Computed values

H4NF phase I, -1% isotropic strain within the (0001) plane; DFT-r2SCAN (remark: doubtful); orientationally averaged effective hole mass (harmonic average): 7.450 mₑ
CdPbSSe in Cm; PET-OMat-S (machine-learned potential); cell volume per atom: 30.4 A^3/atom
CoFeMg8O10 in #8; PBE+U; net magnetic moment μ: 0.35 μB per atom
SnSi3O8 in #5, -2% isotropic strain within the (001) plane; DFT-PBE (remark: doubtful); orientationally averaged effective hole mass (harmonic average): 4.059 mₑ
VHfO4 in #109; SevenNet-l3i5 (machine-learned potential) (remark: without LO-TO splitting); top zone-centre optical mode: 797 cm^-1
otavite (cadmium(II) carbonate); DFT-PBE; crystallographic density D_x: 4.746 g/cm^3; average nearest-neighbor distance: 1.507 Å; a: 5.013 Å; cell length c: 16.63 Å; avg. NN distance at the Cd site (6 neighbors): 2.339 Å [experimental value: density = 5.0265 g/cm³ (otavite, X-ray), a = 4.92, c = 16.295 Å (powder XRD)]
GaAl3As4 in Cm, Cm order with 46% unlike pairs; DFT-PBEsol; crystallographic density D_x: 4.087 g/cm^3; average nearest-neighbor distance: 2.457 Å; a: 13.91 Å; b: 8.030 Å; cell length c: 6.952 Å; interaxial angle β in the conventional cell: 109.5 °
beta-magnesium dihydride in #205; PET-OMAD-S (machine-learned potential); cell volume per atom: 9.1 A^3/atom [experimental value: MgH2 (P42/mnm): volume = 10.27 Å³/atom (diffraction)]